First-principles data

DFT-r2SCAN predicts that CdO₆Sc₂Sn (#187) has a ΔE_f of -2.46 eV/atom.
DFT-PBE gives Pb2ZrSnO6 (Amm2) (-2% biaxial strain in the (001) plane) a conduction-band effective mass of 0.34 mₑ.
HSEsol predicts that Hf₂S₃Se (#156) has a theoretical E_gap of 1.32 eV.
PET-MAD-S 1.6+D3(BJ) (machine-learned potential) gives Ga5Al3S8 (P3m1) an elastic stiffness coefficient c44 of 9.41 GPa.
DFT-PBEsol gives A7 Sb (remark: doubtful) a density of states N(E) averaged over approximately E_F ± 0.4 eV of 0.185 states/eV per atom and a total energy with respect to the Pm3̄m structure of -47.31 meV atom⁻¹.
DFT-PBE predicts that NTa (#189) has an elastic stiffness coefficient c33 of 652.5 GPa, an elastic stiffness coefficient c44 of 186.2 GPa, a Hill-averaged Poisson ratio of 0.253, a v_L (polycrystal) of 6.263 km s⁻¹, a polycrystalline transverse sound velocity of 3.604 km s⁻¹ and a Debye temperature from elastic wave velocities of 527.1 K.
DFT-PBE gives BrCsI₂Sn (#123) (ε_biax = +2.4% in the (001) plane) a V/N of 48.9 Å3/atom.
PBE+D3(BJ) predicts that Al₄GaInP₆ (#21) (uniaxial strain ε = +1.5% along [010]) has a theoretical E_gap of 1.56 eV.
DFT-PBEsol predicts that InMo₄S₈ (#216) (remark: doubtful) has a ⟨d_NN⟩ (In site, 4-fold coordination) of 2.411 Å.
PET-MAD-S 1.6 (machine-learned potential) predicts that As₄Ga₅In₃N₄ (#156) (uniaxial [11̄00] strain of +1.5%, laterally clamped) has a strain-induced change in total energy of 1.490 meV atom⁻¹ and a σ_uniaxial (tensile > 0) of 1.708 GPa.
PET-OMat-S (machine-learned potential) gives ZrTi3Si2Ge2 (Pm) (-1.5% biaxial strain in the (001) plane) a strain-induced change in total energy of 5.400 meV atom⁻¹ and an avg. in-plane stress (+ = tension) of -3.557 GPa.
PET-OMat-S (machine-learned potential) gives C₈Si₇Ta (#156) a compression modulus of 204 GPa.
DFT-PBEsol gives SSe₂Zn₃ (#36) (under biaxial strain of -4.5% in the (100) plane, other dimensions fixed) a conduction-band effective mass of 0.14 mₑ.
DFT-PBEsol gives GeSi₇ (#38) (ε_biax = +0.5% in the (100) plane) a conduction-band effective mass of 0.31 mₑ.
optB88-vdW gives W2MoS3Se3 (Cm) a V/N of 19.8 Å3/atom.
DFT-PBEsol predicts that Heusler FeCo2In (Fm-3m) (at 6 GPa) (remark: without LO-TO splitting) has a top zone-centre optical mode of 260 cm^-1.
WC predicts that BiO₃Ru (#161) has a density of states N(E) averaged over approximately E_F ± 0.2 eV of 0.602 states/eV per atom.
DFT-PBEsol predicts that B₂In₄P₃Sb₃ (#156) has a density ρ of 5.370 g/cm³, an average nearest-neighbour interatomic distance of 2.390 Å, a unit-cell edge length a of 4.056 Å, a c of 20.38 Å and a ⟨d_NN⟩ (B site, 4-fold coordination) of 2.359 Å.
DFT-PBE predicts that ferberite (FeO₄W) (#13) (sheared by +0.75% between the [100] and [010] axes) has a density of states N(E) averaged over approximately E_F ± 0.4 eV of 0.453 states/eV per atom, a spin polarisation in the vicinity of the Fermi level of -99.81 % and a largest on-site spin moment of 3.556 μ_B. When unstrained FeO4W (P2/c) is measured, the ordered moment is 4.75 μB (for Fe, 30 K, neutron powder diffraction).
HSEsol predicts that GeSi₁₅ (#38) has a theoretical minimum vertical band gap of 1.193 eV.
LDA (VWN) gives Al₂CoCu (#225) (at the lattice parameters of RhCuAl₂) a total magnetic moment per atom of 0.00 μB/atom.
GFN1-xTB (tight binding) predicts that As₃Ga₂In (#44) (1 GPa) has a compression modulus of 65 GPa.
DFT-PBEsol gives NaLaTi2O6 (P4/mmm) (+2.4% uniaxial strain along [010]) a V/N of 11.7 Å3/atom.
DFT-PBEsol gives AlN₂W (#164) an elastic stiffness coefficient c13 of 150.8 GPa, an elastic stiffness coefficient c33 of 776.5 GPa, an elastic stiffness coefficient c44 of 201.4 GPa, a Hill-averaged Poisson ratio of 0.232, a v_L (polycrystal) of 7.527 km s⁻¹ and a polycrystalline transverse sound velocity of 4.447 km s⁻¹.
DFT-PBEsol predicts that AlN (F-43m) has a theoretical minimum vertical band gap of 3.929 eV. As measured, AlN (F-43m) has a smallest direct gap of 5.93 eV (film, spectroscopic ellipsometry).
SevenNet-0 (machine-learned potential) gives C₂N₂Nb₃Ta (#12) a polycrystalline shear modulus in the Voigt-Reuss-Hill approximation of 102.4 GPa, an isotropic Young's modulus in the Voigt–Reuss–Hill (VRH) scheme of 273.9 GPa, a Hill-averaged Poisson ratio of 0.338, a v_L (polycrystal) of 6.646 km s⁻¹, a polycrystalline transverse sound velocity of 3.289 km s⁻¹ and a Debye temperature from elastic wave velocities of 490.9 K.
DFT-PBE predicts that wurtzite InN has an elastic stiffness coefficient c44 of 47.12 GPa, a Hill-averaged Poisson ratio of 0.309, a Vickers hardness predicted by an empirical model of 8.039 GPa, a v_L (polycrystal) of 5.380 km s⁻¹, a polycrystalline transverse sound velocity of 2.830 km s⁻¹ and a Debye temperature from elastic wave velocities of 373.2 K. As measured, InN (P63mc) has a Knoop hardness of 1140 kgf/mm² (wurtzite) and a Debye temperature of 660 K (calorimetric, fit over narrow temperature range, heat capacity Debye fit). As measured, InN (P63mc) has a C44 of 55 GPa (film, grazing-incidence inelastic x-ray scattering).
MS2 gives Li2ScNbRh4 (R-3m) a density of states N(E) averaged over approximately E_F ± 0.2 eV of 0.518 states/eV per atom.
PET-OMAD-S (machine-learned potential) gives GaIn₂Sb₃ (#156) a V/N of 32.6 Å3/atom.
DFT-PBEsol gives O₆Pb₂SnTi (#99) (ε_biax = +3.6% in the (110) plane) a relative change in the (110) interplanar spacing of -2.386 %.
PBE+U predicts that Cs2Rb4Mn2O5 (C2/m) has a unit-cell edge length a of 7.373 Å, a b of 12.48 Å, a c of 7.308 Å and an interaxial angle β in the conventional cell of 91.20 °.
rev-vdW-DF2 predicts that O₃PbSn (#99) has a theoretical E_gap of 1.07 eV. As measured, O3PbSn (Fd-3m) has a band gap of 2.8 eV (powder, UV-vis diffuse reflectance).